First-principles data

SrCu$_2$Te$_2$ [No. 139] | PET-MAD-S 1.6 (machine-learned potential) (remark: doubtful: the cell is unstable against strain in DFT) | elastic constant C44 1.58 GPa | Poisson's ratio (Hill average) 0.406
NaYIn$_2$I$_6$ [No. 146] | SevenNet-0 (machine-learned potential) | elastic constant C44 4.96 GPa | Poisson's ratio (Hill average) 0.348 | longitudinal speed of sound in a polycrystal 2.104 km/s | transverse speed of sound in a polycrystal 1.016 km/s | elastic Debye temperature 95.87 K
Cd$_6$SSe$_2$Te$_3$ [No. 156] | GGA-PBEsol | elastic constant C44 11.93 GPa | Poisson's ratio (Hill average) 0.364 | longitudinal speed of sound in a polycrystal 3.381 km/s | transverse speed of sound in a polycrystal 1.563 km/s | elastic Debye temperature 167.8 K
RbMgBi [No. 129] | PET-OMat-S (machine-learned potential) | elastic constant C44 9.84 GPa | Poisson's ratio (Hill average) 0.228 | longitudinal speed of sound in a polycrystal 2.632 km/s | transverse speed of sound in a polycrystal 1.562 km/s | elastic Debye temperature 154.3 K
Fe [No. 225], external pressure of 2.5 GPa | GGA-PBEsol (remark: doubtful) | elastic constant C44 284.4 GPa | Poisson's ratio (Hill average) 0.249 | longitudinal speed of sound in a polycrystal 7.952 km/s | transverse speed of sound in a polycrystal 4.599 km/s | elastic Debye temperature 710.5 K; vs measured: Fe (Im-3m) at ambient pressure: longitudinal speed of sound 5957 m/s (293 K), transverse speed of sound 3230 m/s, or 3.23 km/s (from measured elastic properties), Debye temperature 470 K (compiled low-temperature limit); Fe (α) at ambient pressure: Poisson's ratio 0.29 (298 K, isotropic solid)
Rb2Cu2SeTe [P-6m2] | PET-MAD-S 1.6 (machine-learned potential) | elastic constant C44 16.31 GPa | Poisson's ratio (Hill average) 0.242 | longitudinal speed of sound in a polycrystal 3.581 km/s | transverse speed of sound in a polycrystal 2.090 km/s | elastic Debye temperature 225.8 K
MgZrRuRh [No. 216] | HSEsol | elastic constant C44 76.65 GPa | Poisson's ratio (Hill average) 0.298 | longitudinal speed of sound in a polycrystal 5.793 km/s | transverse speed of sound in a polycrystal 3.105 km/s | elastic Debye temperature 413.6 K
As$_4$Se$_3$ [No. 166] | rev-vdW-DF2 | elastic constant C44 37.14 GPa | Poisson's ratio (Hill average) 0.245
TiIr2In [I4/mmm] | PET-OMAD-S (machine-learned potential) | elastic constant C44 112.1 GPa | Poisson's ratio (Hill average) 0.315 | longitudinal speed of sound in a polycrystal 4.834 km/s | transverse speed of sound in a polycrystal 2.510 km/s | elastic Debye temperature 335.9 K
Cd$_2$HgSSe$_2$ [No. 156] | PBEsol+D3(BJ) | elastic constant C44 11.15 GPa | Poisson's ratio (Hill average) 0.395 | longitudinal speed of sound in a polycrystal 3.485 km/s | transverse speed of sound in a polycrystal 1.451 km/s | elastic Debye temperature 162.9 K
Ti$_3$TaC$_2$As$_2$ [No. 156] | GGA-PBEsol | elastic constant C44 175.8 GPa | Poisson's ratio (Hill average) 0.290 | longitudinal speed of sound in a polycrystal 6.393 km/s | transverse speed of sound in a polycrystal 3.475 km/s | elastic Debye temperature 488.8 K
B$_2$GaAl$_2$N$_5$ [No. 119] | PET-OMAD-S+D3(BJ) (machine-learned potential) | elastic constant C44 184.9 GPa | Poisson's ratio (Hill average) 0.245 | Vickers hardness (empirical estimate) 23.41 GPa | longitudinal speed of sound in a polycrystal 10.46 km/s | transverse speed of sound in a polycrystal 6.077 km/s | elastic Debye temperature 983.0 K
Ta$_2$BP [No. 194] | PET-OMAD-S (machine-learned potential) | elastic constant C44 199.5 GPa | Poisson's ratio (Hill average) 0.235 | longitudinal speed of sound in a polycrystal 5.742 km/s | transverse speed of sound in a polycrystal 3.379 km/s | elastic Debye temperature 465.1 K
Hg6S5Se [P3m1] | PET-MAD-S 1.6 (machine-learned potential) | elastic constant C44 10.35 GPa | Poisson's ratio (Hill average) 0.390 | longitudinal speed of sound in a polycrystal 3.038 km/s | transverse speed of sound in a polycrystal 1.292 km/s | elastic Debye temperature 145.4 K
MoPd$_8$ [No. 139] | EAM (force field) | elastic constant C44 60.78 GPa | Poisson's ratio (Hill average) 0.393 | longitudinal speed of sound in a polycrystal 4.395 km/s | transverse speed of sound in a polycrystal 1.846 km/s | elastic Debye temperature 251.6 K
Ni3Zn3Ge [R-3m] | PET-OMat-S (machine-learned potential) | elastic constant C44 37.87 GPa | Poisson's ratio (Hill average) 0.362 | longitudinal speed of sound in a polycrystal 4.800 km/s | transverse speed of sound in a polycrystal 2.234 km/s | elastic Debye temperature 314.9 K
Ga$_4$Al$_3$Sb$_7$ [No. 160] | PET-OMAD-S (machine-learned potential) | elastic constant C44 24.13 GPa | Poisson's ratio (Hill average) 0.258 | Vickers hardness (empirical estimate) 4.153 GPa | longitudinal speed of sound in a polycrystal 4.110 km/s | transverse speed of sound in a polycrystal 2.346 km/s | elastic Debye temperature 253.3 K
Ru$_7$Pt [No. 187] | PET-OMAD-S (machine-learned potential) | elastic constant C44 136.5 GPa | Poisson's ratio (Hill average) 0.276 | longitudinal speed of sound in a polycrystal 6.201 km/s | transverse speed of sound in a polycrystal 3.451 km/s | elastic Debye temperature 480.3 K
YBiO$_2$S [No. 156] | MACE-MPA-0+D3(BJ) (machine-learned potential) | elastic constant C44 75.56 GPa | Poisson's ratio (Hill average) 0.296 | longitudinal speed of sound in a polycrystal 5.200 km/s | transverse speed of sound in a polycrystal 2.799 km/s | elastic Debye temperature 359.6 K
MgVRh$_2$ [No. 123] | PET-OMat-S (machine-learned potential) | elastic constant C44 82.81 GPa | Poisson's ratio (Hill average) 0.300 | longitudinal speed of sound in a polycrystal 5.196 km/s | transverse speed of sound in a polycrystal 2.777 km/s | elastic Debye temperature 378.0 K
Zr$_2$MoAu [No. 123] | PET-OMAD-S (machine-learned potential) | elastic constant C44 47.03 GPa | Poisson's ratio (Hill average) 0.366 | longitudinal speed of sound in a polycrystal 4.298 km/s | transverse speed of sound in a polycrystal 1.976 km/s | elastic Debye temperature 249.7 K
BaCaAu$_2$Bi$_2$ [No. 164] | HSE06 | elastic constant C44 20.59 GPa | Poisson's ratio (Hill average) 0.264 | longitudinal speed of sound in a polycrystal 2.898 km/s | transverse speed of sound in a polycrystal 1.641 km/s | elastic Debye temperature 175.3 K
K$_2$CdZnP$_2$ [No. 187] | PET-OMat-S (machine-learned potential) | elastic constant C44 13.37 GPa | Poisson's ratio (Hill average) 0.233 | longitudinal speed of sound in a polycrystal 4.305 km/s | transverse speed of sound in a polycrystal 2.540 km/s | elastic Debye temperature 278.8 K
GaAlAsSb [R3m] | PET-OMat-S (machine-learned potential) | elastic constant C44 28.58 GPa | Poisson's ratio (Hill average) 0.253 | Vickers hardness (empirical estimate) 4.724 GPa | longitudinal speed of sound in a polycrystal 4.569 km/s | transverse speed of sound in a polycrystal 2.627 km/s | elastic Debye temperature 290.0 K
EuMoCoP2 [I-4m2] | MACE-MPA-0 (machine-learned potential) | elastic constant C44 47.84 GPa | Poisson's ratio (Hill average) 0.195 | longitudinal speed of sound in a polycrystal 3.865 km/s | transverse speed of sound in a polycrystal 2.380 km/s | elastic Debye temperature 307.4 K
CuInI$_4$ [No. 82] | PET-OMat-S+D3(BJ) (machine-learned potential) | elastic constant C44 12.60 GPa | Poisson's ratio (Hill average) 0.260 | longitudinal speed of sound in a polycrystal 2.166 km/s | transverse speed of sound in a polycrystal 1.234 km/s | elastic Debye temperature 123.1 K
GeZr2S3Se3 [P3m1] | rVV10 | elastic constant C44 8.78 GPa | Poisson's ratio (Hill average) 0.274
TaPd$_2$Ga [No. 123] | MACE-MPA-0 (machine-learned potential) | elastic constant C44 81.40 GPa | Poisson's ratio (Hill average) 0.344 | longitudinal speed of sound in a polycrystal 4.468 km/s | transverse speed of sound in a polycrystal 2.182 km/s | elastic Debye temperature 292.0 K
LiCu$_2$Ge [No. 225] | LDA | elastic constant C44 98.28 GPa | Poisson's ratio (Hill average) 0.320
Ba3SSe2 [P-3m1] | PET-MAD-S 1.6 (machine-learned potential) | elastic constant C44 31.11 GPa | Poisson's ratio (Hill average) 0.247 | longitudinal speed of sound in a polycrystal 3.979 km/s | transverse speed of sound in a polycrystal 2.306 km/s | elastic Debye temperature 232.2 K
MgLuAu$_2$Zn$_2$ [No. 164] | PET-OMat-S (machine-learned potential) | elastic constant C44 27.48 GPa | Poisson's ratio (Hill average) 0.329 | longitudinal speed of sound in a polycrystal 3.417 km/s | transverse speed of sound in a polycrystal 1.725 km/s | elastic Debye temperature 216.7 K
RuPdNi$_2$ [No. 123] | PET-OMat-S (machine-learned potential) | elastic constant C44 124.4 GPa | Poisson's ratio (Hill average) 0.326 | longitudinal speed of sound in a polycrystal 5.324 km/s | transverse speed of sound in a polycrystal 2.708 km/s | elastic Debye temperature 386.8 K